At the DFT (PBE) level, orthorhombic KNbO3 (started as Amm2) shows a calculated band gap of 2.20 eV.
At the r2SCAN meta-GGA level, ordered Ta0.5Nb0.5P (#44) (+4.5% uniaxial strain along [010]) shows a calculated band gap of 0.00 eV.
According to HSE06 hybrid DFT, a sheet of ScBiSb2Te6 (+1.5% biaxial strain in its plane) has a calculated band gap of 1.17 eV.
At the DFT (PBE) level, YGaAlN3 (#44) shows a calculated band gap of 1.35 eV.
According to HSE06@PBE, LiNO3 (#160) has a calculated band gap of 4.61 eV.
At the DFT (PBEsol) level, SnSi2Ge3 (#119) (+3% biaxial strain in the (001) plane, other dimensions held) shows a calculated band gap of 0.00 eV.
At the PBE+D3(BJ) level, MgHgZn6S8 (#156) shows a calculated band gap of 1.16 eV.
According to PBE0@PBE, Zn8S2Se3Te3 (Pm) (-3% biaxial strain in the (001) plane) has a calculated band gap of 1.88 eV.
At the HSE06@PBE level, CsMgF3 (#221) shows a calculated band gap of 8.78 eV.
At the DFT (PBEsol) level, GeSc2Se2Te2 (#44) shows a calculated band gap of 0.20 eV.
At the DFT (PBEsol) level, Cu2BiS3 (P21/c) shows a calculated band gap of 0.00 eV.
According to r2SCAN+rVV10, ScGaAlN3 (#44) has a calculated band gap of 2.09 eV.
At the PBE+D3 level, ordered In0.5Ga0.5S (#187) (on the lattice of InGaSe2) shows a calculated band gap of 0.41 eV.
At the DFT (PBE) level, ordered Hf0.75Zr0.25O2 (#38) (-1.6% uniaxial strain along [010]) shows a calculated band gap of 4.33 eV.
According to DFT (PBE), CsCl-type AlRh (on the lattice of MnRh) has a calculated band gap of 0.00 eV.
According to r2SCAN meta-GGA, ThO2 (Fm-3m) (+2% biaxial strain in the (001) plane) has a calculated band gap of 4.77 eV. Experiment gives unstrained ThO2 (fluorite (cubic), Fm-3m) a band gap of 5.4 eV (single crystal, spectroscopic ellipsometry).